Computed values

| Formula | Space group | System | Method | Remark | Result | experimental value |
|---|---|---|---|---|---|---|
| moganite (SiO2) | C2/c | - | PBEsol | - | hole mass (harmonic mean over directions) 2.919 m_e | - |
| tetragonal MnCo2Ni9 | P4/mmm | - | LDA+SOC | - | density of states within about 0.4 eV of the Fermi level 1.386 states/eV per atom; largest spin moment on one atom 3.018 μB; largest orbital moment on one atom, in size 0.094 μB | - |
| monoclinic C8H6Se2 | P21/c | at a pressure of 6 GPa | HSE06+D3(BJ) | - | calculated smallest direct gap 2.952 eV | - |
| CsLaSi2O6 | P4/mmm | - | rSCAN | - | mean electron effective mass 0.27 m_e | - |
| CuInTe2 | I-42d | -2.25% uniaxial strain along [001] | r2SCAN | - | calculated smallest direct gap 0.417 eV | unstrained CuInTe2 (I-42d): band gap 0.95 eV |
| tetragonal Nb4CrMoB4 | P4/m | - | PET-OMat-S (machine-learned potential) | - | bulk modulus 252 GPa | - |
| FeCo4Ni | P6/mmm | on the lattice of FeCo4Pt | r2SCAN | - | density of states within about 0.2 eV of the Fermi level 0.778 states/eV per atom; spin polarisation near the Fermi level -63.28 %; largest spin moment on one atom 3.074 μB; orbital moment of the most magnetic element 0.063 μB | - |
| orthorhombic HgGeSe | Pmn21 | +3.6% isotropic strain within the (001) plane | PBEsol | doubtful | lattice constant c 5.552 Å; shortest distance from Ge to its first shell of neighbours 2.603 Å; strain normal to the (001) plane -0.142 % | - |